Computed values

compound  symmetry  system  method  remark  result  experiment
tetragonal ZrSiS  P4/nmm, no. 129  (001) biaxial strain, ε = +2.4%  DFT (PBE)  without LO-TO splitting  top optical phonon 335 cm-1  unstrained ZrSiS (tetragonal PbFCl-type, P4/nmm): highest zone-centre phonon 347 cm⁻¹ (single crystal, 300 K, Raman spectroscopy)
VSeS  P-6m2  on the lattice of WSeS  PBE+D3(BJ)  -  lowest optical phonon at the zone centre (negative if imaginary) 15.78 cm⁻¹  -
SnGe  I-4m2  -  DFT (PBEsol)  -  lattice constant a 5.450 Å; lattice constant c 3.042 Å; density 7.034 g/cm³; mean distance to the nearest neighbour 2.829 Å  -
Na3As  Fm-3m  -  DFT (PBEsol)  -  lattice constant a 7.092 Å; density 2.680 g/cm³; mean distance to the nearest neighbour 3.071 Å  Na3As (P63/mmc): density 2.36 g/cm³
sillimanite (Al2SiO5)  -  -  hybrid DFT (HSE06)  -  calculated smallest direct gap 7.227 eV  band gap 9.1 eV (single crystal, XPS valence edge plus core-level electron energy loss onset)
rhombohedral Ge4Te3Se  R3m, no. 160  -  DFT (PBEsol)  -  lattice constant a 8.229 Å; lattice constant c 10.41 Å; density 6.138 g/cm³; mean distance to the nearest neighbour 2.727 Å  -
rhombohedral LaRuFe2O6  R3, no. 146  -  DFT (PBEsol)  -  volume 11.3 Å³/atom  -
rhombohedral Au5Ag2  R-3m, no. 166  (0001) biaxial strain, ε = +1.5%  EAM (force field)  -  energy relative to the unstrained cell 4.426 meV/atom; mean in-plane stress, positive in tension 2.693 GPa  -